Simulation summary

formula & symmetry & case & functional & result & experiment \\
\hline
tetragonal barium titanium oxide & - & +1.2% equibiaxial strain in (110) & PET-OMAD-S (machine-learned potential) & strain energy 2.900 meV/atom; mean in-plane normal stress in the tension-positive convention 2.982 GPa & - \\
Sn$_2$GeSi$_3$N$_8$ & No. 6 & - & DFT-PBEsol & shortest bond length from Ge to its first coordination sphere 1.811 angstrom; distance from Ge to its farthest first-shell neighbor 1.823 angstrom & - \\
VNbCN & No. 156 & +1.5% equibiaxial strain in (11$\bar{2}$0) & PW91 & electronic density of states near the Fermi level (within about 0.2 eV) 0.530 states/eV per atom; avg. Fermi velocity v$_F$ 3.342 10⁵ m/s & - \\
Ag$_5$PS$_4$Cl$_2$ & No. 38 & +1.6% equibiaxial strain in (010) & HSE06@PBE & calculated minimum direct energy gap 2.811 eV & - \\
Sn9Si7 & Cmm2 & - & DFT-PBEsol & unit-cell edge length a 8.540 angstrom; unit cell dimension b 8.542 angstrom; lattice constant c 12.13 angstrom; calculated density 4.749 g/cm3; average nearest-neighbour interatomic distance 2.561 angstrom; shortest bond length from Sn to its first coordination sphere 2.581 angstrom & - \\
Bi$_3$SbSe$_3$Te$_3$ & - & two-dimensional structure & DFT-HSE06 & calculated minimum direct energy gap 1.248 eV & - \\
cubic zinc telluride & - & - & GW (G0W0 from PBE) & calculated minimum direct energy gap 1.741 eV & band gap = 2.25 eV (cubic, 300 K) \\
nickel disilicide (NiSi$_2$) & No. 225 & - & DFT (LDA) & volume per atom 12.8 A^3/atom & volume = 13.17 Å³/atom (diffraction) \\
Na6CS & Pmmm & - & DFT (LDA) & electronic density of states near the Fermi level (within about 0.2 eV) 0.306 states/eV per atom & - \\
antifluorite dilithium telluride & No. 225 & uniaxial strain ε = -4.5% along [001] & DFT-PBEsol & static dielectric constant 8.2 & - \\
GaInO$_3$ & No. 167 & - & DFT-PBE & calculated E$_g$ 1.24 eV & GaInO3 (β-Ga2O3 type, C2/m): band gap = 3.3 eV (approximate) \\
Na$_2$NF & No. 187 & at a pressure of 5 GPa & DFT-PBEsol & volume per atom 12.8 A^3/atom & - \\